Computed values

| crystal | symmetry | system | method | result | observed |
|---|---|---|---|---|---|
| tetragonal BaWO₄ | - | - | HSE06 hybrid DFT | calculated smallest direct gap 6.38 eV; calculated fundamental gap including spin–orbit effects 6.27 eV | - |
| Tl₃LuIn₂Se₆ | C2/m | - | HSE06 hybrid DFT | calculated smallest direct gap 0.78 eV; calculated fundamental gap including spin–orbit effects 0.46 eV | - |
| La₂UO₆ | Immm | - | HSE06 hybrid DFT | calculated smallest direct gap 3.36 eV | - |
| TlZn₈Te₆Se₃ | P1 | ISPIN = 1 | r2SCAN+rVV10 | calculated smallest direct gap 0.64 eV | - |
| Cd₃ZnSe₄ | P4̄3m | - | HSE06 hybrid DFT | calculated smallest direct gap 1.70 eV | - |
| calcite-type AlBO3 | R-3c | - | r2SCANh | calculated smallest direct gap 7.97 eV; ρ 3.63 g/cc; E_compound − E_competing phases 2 meV per atom | - |
| CsBiO2 | C2/c | - | HSE06 hybrid DFT | calculated smallest direct gap 3.35 eV; calculated fundamental gap including spin–orbit effects 3.27 eV | - |
| InNHCl | Pm | - | HSE06+D3 | calculated smallest direct gap 1.29 eV; calculated fundamental gap including spin–orbit effects 1.29 eV; ρ 4.43 g/cc; E_compound − E_competing phases 68 meV per atom | - |
| MgSe | Cmcm | - | HSE06 hybrid DFT | calculated smallest direct gap 2.56 eV | MgSe (zincblende, F-43m): band gap = 4.0 eV |
| NaPd₃AsP₅ | Cc | - | HSE06 hybrid DFT | calculated smallest direct gap 1.17 eV | - |
| ZnGaAlTeSe3 | P1 | - | HSE06 hybrid DFT | calculated smallest direct gap 2.62 eV; calculated fundamental gap including spin–orbit effects 2.49 eV | - |
| hexagonal MnInO₃ | P6₃cm | - | HSE06 hybrid DFT | calculated smallest direct gap 2.49 eV | - |
| beta-InSe | - | - | HSE06 hybrid DFT | calculated smallest direct gap 1.07 eV; calculated fundamental gap including spin–orbit effects 1.04 eV | band gap = 1.34 eV (as the energy of the lowest free exciton, at 17 K, by optical absorption, on a single crystal) |
| Li₃AgZn₂Ge₂O₈ | P222 | - | HSE06 hybrid DFT | calculated smallest direct gap 3.21 eV; calculated fundamental gap including spin–orbit effects 2.82 eV | - |
| LiBiO₂(OH)₂ | P1 | - | HSE06 hybrid DFT | calculated smallest direct gap 2.94 eV | - |
| vacancy-ordered double perovskite K₂TiCl₆ | - | - | HSE06 hybrid DFT | calculated smallest direct gap 3.41 eV | - |